Calculated properties

With HSE06 hybrid DFT, we obtain for trigonal PbAg<sub>2</sub>Se<sub>2</sub> in No. 164 a calculated minimum vertical gap between the valence and conduction bands of 1.08 eV and a calculated band gap with SOC of 0.74 eV. With r2SCAN+U, we obtain for tetragonal VPtO<sub>4</sub> in No. 109 an atomic volume of 10 Å^3/atom. With r2SCAN meta-GGA, we obtain for monoclinic GaLa<sub>5</sub> in No. 12 a shear modulus G of 15 GPa and an elastic modulus of 38 GPa. With a search for hops corrected in HSE06 (with a learned potential, which alone relaxed some or all structures), we obtain for Gd3GaO6 in Cmc21 (ion: Cu, by: interstitial, directions: 1) a lowest barrier to long-range interstitial Cu migration with the HSE06 hybrid functional of 0.572 eV. With r2SCAN+rVV10, we obtain for the (31-1) surface of Ba2BiTaO6 in C2/m an E<sub>surf</sub> of 0.8 J/m^2. With a hybrid's calculation of manganese's light (HSE06 ΔSCF on r2SCAN+U's structure, scaled to measurement), we obtain for monoclinic Zn<sub>6</sub>Ba<sub>3</sub>Si<sub>4</sub>TeO<sub>20</sub> in No. 12 an E<sub>em</sub>(Mn²⁺) of 1.425 eV. With r2SCAN meta-GGA, we obtain for a He interstitial in orthorhombic ordered MgTe<sub>0.75</sub>S<sub>0.25</sub> in No. 25 a binding energy for single-He insertion of -0.38 eV, a volume change on inserting one He atom of 4.2 Å³ and a He-induced change in net cell magnetic moment (one atom added) of 0.00 Bohr magnetons. Calculations on orthorhombic InCaI<sub>3</sub> in No. 63 with r2SCAN+rVV10 yield a mass per unit volume of 4.57 g cm⁻³, a decomposition energy (negative if stable) of 14 meV atom⁻¹ and a cohesive energy of 3.13 eV/atom. With r2SCAN, against HSE06's band edges, we obtain for a Ni atom occupying a Mg lattice site in tetragonal magnesium boronitride in No. 123 an E<sub>C</sub> − E<sub>D</sub> of 0.79 eV and an ionisation energy of the defect's deepest level with respect to the closer band edge of 0.47 eV. With r2SCAN+rVV10, we obtain for the (20-3) surface of Ac5Te7 in C2/m an E<sub>surf</sub> of 0.6 J/m^2. Calculations on wolframite indium orthotantalate with r2SCAN+rVV10 yield a mass per unit volume of 8.31 g cm⁻³, a decomposition energy (negative if stable) of -62 meV atom⁻¹ and a cohesive energy of 6.41 eV/atom. With HSE06, as a correction to r2SCAN, we obtain for a (110)-oriented surface of orthorhombic potassium cuprate(III) in No. 63 an EA (HSE06) of 2.04 eV and an ionization energy of the lowest-energy surface (HSE06) of 5.01 eV. Calculations on the (112) triclinic Au<sub>13</sub>Pt<sub>2</sub> surface in No. 2 with r2SCAN meta-GGA yield an E<sub>vac</sub> − E<sub>F</sub> of 5.3 eV. Calculations on rhombohedral Bi<sub>2</sub>GeTe<sub>4</sub> in No. 160 with evGW0 yield a calculated band-gap energy of 0.6 eV. Measurements on Bi2GeTe4 (alloy, R-3m) find a band gap of 0.18 eV (10 K, photon-energy-dependent ARPES). With HSE06 hybrid DFT, we obtain for monoclinic W<sub>4</sub>Sm<sub>2</sub>RaO<sub>16</sub> in No. 15 a formation energy of -2.6 eV/atom. With DD-r2SCANH with spin-orbit coupling, we obtain for tetragonal Ag<sub>2</sub>SrGeS<sub>4</sub> in No. 121 a calculated band-gap energy of 1.8 eV. Measurements on it find a band gap of 1.73 eV (tetragonal Ag2BaGeS4 type, powder, diffuse reflectance). Calculations on hexagonal MoLiN<sub>2</sub> in No. 194 with r2SCAN meta-GGA yield an atomic volume of 10 Å^3/atom. Calculations on the (001) orthorhombic strontium metagermanate surface in No. 19 (atoms: as cut) with r2SCAN meta-GGA yield a semi-local DFT ionization potential (IP) of 6.23 eV and an electron affinity E<sub>ea</sub> calculated with a semilocal XC functional of 1.93 eV. With r2SCAN meta-GGA, we obtain for Mg4HgS5 in I4/m a compression modulus of 79 GPa. With r2SCAN meta-GGA, we obtain for triclinic Ti<sub>5</sub>Fe<sub>11</sub>O<sub>24</sub> in No. 1 a formation energy of -2.2 eV/atom. With r2SCAN meta-GGA, we obtain for orthorhombic Sn<sub>2</sub>Rh<sub>2</sub>Sc in No. 59 a current spin polarization P (majority minus minority) of 0.00 %, a minimum plasma frequency over all directions of 2.59 eV, a largest principal plasma frequency of 4.50 eV, a resistivity scaling figure of merit ρ<sub>0</sub> × λ of 21.7 10⁻¹⁶ Ω m², a ρ<sub>0λ</sub> along the optimal transport axis of 16.1 10⁻¹⁶ Ω m² and a product of bulk resistivity and mean free path along the least favourable axis of 45.8 10⁻¹⁶ Ω m². Calculations on rhombohedral SnAg<sub>6</sub>F<sub>12</sub> in No. 148 with r2SCAN+rVV10 yield an atomic volume of 15 Å^3/atom. Calculations on hexagonal Be<sub>3</sub>SrO<sub>4</sub> in No. 190 with a search for surface states (r2SCAN) yield a calculated extent of unoccupied surface states into the band gap of 0.87 eV, a calculated energy by which filled surface states extend into the bandgap of 0.19 eV and a calculated part of the energy gap E<sub>g</sub> taken up by surface states of 1.06 eV. With r2SCAN meta-GGA, we obtain for tetragonal ZnCdGe<sub>2</sub>P<sub>4</sub> in No. 82 a mass per unit volume of 4.38 g cm⁻³, a decomposition energy (negative if stable) of 12 meV atom⁻¹ and a cohesive energy of 3.20 eV/atom. With r2SCAN meta-GGA, we obtain for monoclinic Hf<sub>3</sub>ScSi<sub>4</sub> in No. 6 a formation energy of -0.8 eV/atom. Calculations on monoclinic Nb<sub>7</sub>CrLi<sub>24</sub>O<sub>32</sub> in No. 8 with r2SCAN meta-GGA (remark: the magnetic order is undecided) yield a maximum atomic magnetic moment μ<sub>max</sub> of 0.82 Bohr magnetons, a saturation magnetisation μ_0M_s of 0.02 T and an energy advantage of parallel spin alignment over the best alternative arrangement of 0.0 meV per magnetic atom. With r2SCAN meta-GGA, we obtain for the (103) tetragonal In<sub>2</sub>Mg surface in No. 139 (remark: on (103), next to In and Mg) a dissociative adsorption barrier of gas-phase H<sub>2</sub> (r2SCAN) of 1.109 eV, an adsorption energy ΔE<sub>ads</sub> of H<sub>2</sub> dissociated into neighboring fragments, calculated with r2SCAN of 0.54 eV and a H<sub>2</sub> dissociation TS energy (r2SCAN) of 1.11 eV. Calculations on the (001) orthorhombic rubidium metatitanate surface in No. 63 with r2SCAN+rVV10 yield an E<sub>surf</sub> of 0.7 J/m^2. Calculations on TaRh in Pmma with r2SCAN meta-GGA yield a formation energy of -0.5 eV/atom. With r2SCAN+rVV10, we obtain for monoclinic Ta<sub>3</sub>Zr<sub>2</sub>Ge<sub>4</sub> in No. 14 a shear modulus G of 104 GPa and an elastic modulus of 261 GPa. Calculations on orthorhombic MnK<sub>2</sub>As<sub>2</sub> in No. 72 with r2SCAN meta-GGA yield an atomic volume of 30 Å^3/atom. Calculations on the (100) monoclinic CdAg<sub>2</sub>SiSe<sub>2</sub>S<sub>2</sub> surface in No. 5 with r2SCAN+rVV10 yield an ionization potential (IP) of 5.2 eV.